the orthorhombic PdNiGeSi (010) surface in #26 (5.9 Å film) was studied in PBEsol, where its average nearest-neighbor distance ⟨dNN⟩ equals 2.340 Å, its film thickness (nucleus to nucleus) equals 4.750 Å and its minimum interatomic distance equals 2.298 Å.
Within r²SCAN, cubic diamond (carbon) is found to have a volume of 5.7 Å3/atom. Experimentally, it has a volume of 5.67 Å³/atom (diffraction).
Within MACE-MPA-0 (machine-learned potential), orthorhombic ordered K0.5Na0.5Ta0.5Nb0.5O3 in #47 is found to have a θD^el of 602.9 K.
α-Al2O3 in R-3c was studied in PBEsol+D3(BJ) (remark: doubtful: it includes the strain energy of another functional's geometry), where its formation energy equals -3.18 eV/atom. Experiment gives Al2O3 (R-3c) a formation enthalpy of -1675.7 kJ/mol (α).
A neutral Te-on-Se antisite defect (site 3 of 6) in trigonal ordered W0.25Mo0.75Se1.5Te0.5 in #156 (36-atom cell) was studied in rev-vdW-DF2, where its mean outward relaxation of the nearest neighbours around the defect equals 0.082 Å and its largest displacement magnitude among host-lattice atoms equals 0.089 Å.
Within PBEsol, a (111) thin film of AuBi2 (about 8 Å thick) is found to have an E_vac − EF of 4.11 eV.
the cubic boron arsenide (110) surface (5.1 Å film) was studied in PET-MAD-S 1.6 (machine-learned potential), where its surface energy equals 1.60 J/m².
A two-dimensional crystal of monoclinic ordered InSe0.5S0.5 in #8 (2 layers) was studied in PBEsol+D3(BJ) (remark: doubtful), where its E_vac − E_VBM equals 5.79 eV.
ScAlInGaO6 in R3 was studied in PBEsol, where its formation energy equals -2.53 eV/atom.
The (10-10) surface of Ni6AuCu2Sn3 in P-3m1 (10.9 Å film) was studied in PBE (remark: doubtful: it includes the strain energy of another functional's geometry), where its surface energy equals 1.25 J/m².
Within PBE+D3(BJ), trigonal LiTa2S4 in #164 is found to have a cell parameter a of 3.315 Å, a unit-cell parameter c of 12.16 Å, a D_calc of 7.129 g/cm3, an average nearest-neighbor distance ⟨dNN⟩ of 2.470 Å and a mean layer spacing of 12.16 Å.
monoclinic Sn3Pb3Ge6Si8 in #6 was studied in PET-MAD-S 1.6 (machine-learned potential), where its G_VRH equals 31.34 GPa, its Young's modulus (Voigt–Reuss–Hill average) equals 79.86 GPa, its highest Γ-point phonon frequency of the simulation cell equals 459.1 1/cm, its energy of mixing ΔE_mix (reference states: Sn3Ge3Si4 and Pb3Ge3Si4, both in space group Cm) equals 0.048 meV/atom, its polycrystalline Poisson's ratio ν (Hill average) equals 0.274 and its speed of sound (longitudinal, polycrystalline) equals 4.397 km s⁻¹.
rhombohedral ordered ScIn0.5Ga0.5O3 in #146 was studied in r²SCAN, where its D_calc equals 5.358 g/cm3, its average nearest-neighbor distance ⟨dNN⟩ equals 2.023 Å, its cell parameter a equals 5.287 Å, its unit-cell parameter c equals 14.23 Å, its average distance d_avg from In to the 6 nearest atoms equals 2.200 Å and its average distance d_avg from Ga to the 6 nearest atoms equals 2.024 Å.
orthorhombic ordered Na0.5Li0.5Ba2.5Ca0.5N in #38 was studied in PBEsol, where its calculated bandgap equals 0.00 eV.
Within PBE0@PBE, the monoclinic InGaAlP3 (010) surface in #8 (6.0 Å film) is found to have an E_vac − E_VBM of 6.28 eV.
Within r²SCAN, the θ-tantalum nitride (11-20) surface (10.2 Å film) is found to have an average nearest-neighbor distance ⟨dNN⟩ of 2.166 Å, a film thickness (nucleus to nucleus) of 8.652 Å and a minimum interatomic distance of 2.058 Å.
A two-dimensional crystal of ordered PbSe0.625S0.375 was studied in PBEsol, where its E_vac − E_CBM equals 3.17 eV.
Within r²SCAN, the orthorhombic MgAg2 (001) surface in #63 (9.5 Å film) is found to have a DOS within ~0.2 eV of EF of 0.291 states/eV per atom.
rhombohedral SnSbPS6 in #146 was studied in HSEsol, where its calculated maximum gap around the Fermi energy equals 1.505 eV and its calculated energy gap between occupied and unoccupied states equals 1.505 eV.
Within PBE, triclinic ordered HfSn0.5Si0.5O4 in #2 is found to have an average distance d_avg from Hf to the 6 nearest atoms of 2.160 Å.
the orthorhombic PbCdSe2 (100) surface in #31 (8.1 Å film) was studied in PET-OMat-S (machine-learned potential), where its surface energy equals 0.14 J/m².
Within PBE, a neutral Se monovacancy (6-fold site) in a sheet of Sb2Se2Te (under -1.5% of biaxial strain in its plane, 35-atom cell, from the pure elements) is found to have a ΔEf of 1.65 eV.
rhombohedral manganese sulfide (MnS) in #166 was studied in PBEsol, where its cell parameter a equals 3.576 Å and its unit-cell parameter c equals 8.654 Å.
cubic ordered Y2Mg0.5Zn0.5Se4 in #216 was studied in PBE, where its K0 equals 53 GPa.